First-principles data

compound  symmetry  system  theory  remark  result  lab value
Re2SSe3  -  2D sheet  DFT-PBEsol  -  average DOS within approximately ±0.2 eV of the Fermi level 0.233 states/eV per atom  -
Pt3IrAl4  R3  -  DFT-PBEsol  -  average DOS within approximately ±0.2 eV of the Fermi level 0.452 states/eV per atom  -
CuCoTi2  P4/mmm, #123  +2% (100) biaxial strain, out-of-plane dimension fixed  DFT-PBEsol  -  average DOS within approximately ±0.2 eV of the Fermi level 1.271 states/eV per atom; spin polarization near the Fermi level 7.62 %; largest single-site spin moment (m_max) 0.733 μ_B  -
WNbS3Se  P3m1, #156  under uniaxial strain of +2% in the [11-20] direction, other dimensions fixed  PBE+D3(BJ)  -  average DOS within approximately ±0.2 eV of the Fermi level 0.459 states/eV per atom; ΔE vs. the undeformed cell 4.434 meV atom⁻¹; axial stress under uniaxial loading (tensile positive) 3.692 GPa  -
rutile CrO2  P42/mnm  +1.5% uniaxial strain along [001]  DFT (LDA)  -  average DOS within approximately ±0.2 eV of the Fermi level 0.240 states/eV per atom; spin polarization near the Fermi level 99.66 %; largest single-site spin moment (m_max) 1.962 μ_B  -
BiSb3Te6  Cm  -2% biaxial strain in the (001) plane  PBE+D3(BJ)  doubtful: the k-mesh, or the interpolation on it, may be too coarse  average DOS within approximately ±0.2 eV of the Fermi level 0.052 states/eV per atom  -
VNbTa  Imma, #74  -  WC  -  average DOS within approximately ±0.2 eV of the Fermi level 0.986 states/eV per atom  -
Ni3Pd3GeSi2  P-6, #174  (0001)-plane biaxial strain: +2.4%  DFT (r2SCAN)  -  average DOS within approximately ±0.2 eV of the Fermi level 0.229 states/eV per atom  -
NbMoN2  P4/mmm, #123  -  BLYP  -  average DOS within approximately ±0.2 eV of the Fermi level 0.607 states/eV per atom  -
Al3NiRu2  Cmmm, #65  -  DFT (r2SCAN)  doubtful: the average over energy may be far from the value at the Fermi level itself, and can even change the other way  average DOS within approximately ±0.2 eV of the Fermi level 0.228 states/eV per atom  -
Ni3CdO4  Pm-3m, #221  [111] axis strained uniaxially by +0.5%  DFT (LDA)  -  average DOS within approximately ±0.2 eV of the Fermi level 0.836 states/eV per atom  -
AlGaPSb  R3m, #160  -  DFT-PBEsol  -  average DOS within approximately ±0.2 eV of the Fermi level 0.039 states/eV per atom  -
VWP2Cl2  P-6m2, #187  same cell size and shape as WMoP2Cl2  rev-vdW-DF2  -  average DOS within approximately ±0.2 eV of the Fermi level 0.850 states/eV per atom  -
SrNbO2Se  P4/mmm  on the lattice of SrNbO2S  DFT-PBE  -  average DOS within approximately ±0.2 eV of the Fermi level 0.260 states/eV per atom  -
Hf3SrO6  P4/mmm, #123  -  DFT-PBEsol  -  average DOS within approximately ±0.2 eV of the Fermi level 0.502 states/eV per atom  -
HfPdSe4  P2/m  +3% biaxial strain in the (100) plane  LAK  doubtful  average DOS within approximately ±0.2 eV of the Fermi level 0.145 states/eV per atom  -
B2 nickel monoaluminide  -  -  AM05  -  average DOS within approximately ±0.2 eV of the Fermi level 0.416 states/eV per atom; average Fermi velocity 6.959 10⁵ m/s; G_H 81.15 GPa; modulus of elasticity (Hill average) 211.2 GPa; second-order elastic constant C11 225.4 GPa; second-order elastic constant C12 152.7 GPa  shear modulus = 76 GPa, Young's modulus = 190 GPa, C11 = 204.6 GPa (single crystal), C12 = 143.2 GPa (single crystal)
V2WMo2C5  R-3m  on the lattice of V2WNb2C5  WC  -  average DOS within approximately ±0.2 eV of the Fermi level 0.503 states/eV per atom  -
fcc Ir  Fm-3m  -  DFT-PBEsol  -  average DOS within approximately ±0.2 eV of the Fermi level 0.910 states/eV per atom  -
Ti2ZrN3  P-3m1, #164  (0001)-plane biaxial strain: +3%  DFT-PBE  -  average DOS within approximately ±0.2 eV of the Fermi level 0.382 states/eV per atom  -
NbZr3N4  Cmmm, #65  -  DFT-PBEsol  -  average DOS within approximately ±0.2 eV of the Fermi level 0.374 states/eV per atom  -
CdSiCTe  P3m1  -  DFT (r2SCAN)  -  average DOS within approximately ±0.2 eV of the Fermi level 0.215 states/eV per atom; average Fermi velocity 3.052 10⁵ m/s  -
Ge2InSbTe5  P3m1, #156  -  rev-vdW-DF2  -  average DOS within approximately ±0.2 eV of the Fermi level 0.336 states/eV per atom  -
ScAu2  I4/mmm  on the lattice of ScCu2  DFT (LDA)  -  average DOS within approximately ±0.2 eV of the Fermi level 0.271 states/eV per atom; average Fermi velocity 6.603 10⁵ m/s  -
WTiZrSi6  P2, #3  -  DFT (LDA)  -  average DOS within approximately ±0.2 eV of the Fermi level 0.258 states/eV per atom  -
NbMoS3Se  P3m1  -  DFT (LDA)  -  average DOS within approximately ±0.2 eV of the Fermi level 0.457 states/eV per atom  -
InHfMgC  P-6m2, #187  -  rev-vdW-DF2  -  average DOS within approximately ±0.2 eV of the Fermi level 0.281 states/eV per atom  -
InCu3NiCo3  P-6m2, #187  -  DFT-PBEsol  -  average DOS within approximately ±0.2 eV of the Fermi level 0.993 states/eV per atom; spin polarization near the Fermi level -62.56 %; largest single-site spin moment (m_max) 1.463 μ_B  -
VS2 (vanadium disulfide)  P-3m1, #164  -  PBE+D3(BJ)  -  average DOS within approximately ±0.2 eV of the Fermi level 0.687 states/eV per atom; average Fermi velocity 3.398 10⁵ m/s; G_H 44.79 GPa; modulus of elasticity (Hill average) 106.0 GPa; second-order elastic constant C11 195.9 GPa; second-order elastic constant C12 32.22 GPa  -
Li2Zn2AlSb  R3m  +2% uniaxial strain along [0001], other dimensions held  rev-vdW-DF2  -  average DOS within approximately ±0.2 eV of the Fermi level 0.279 states/eV per atom  -
Ta (tantalum)  Im-3m, #229  -  DFT-PBE  -  average DOS within approximately ±0.2 eV of the Fermi level 1.304 states/eV per atom; average Fermi velocity 6.135 10⁵ m/s  -
L12 Pt3Zn  Pm-3m  -  DFT-PBE  -  average DOS within approximately ±0.2 eV of the Fermi level 0.907 states/eV per atom; average Fermi velocity 4.274 10⁵ m/s  -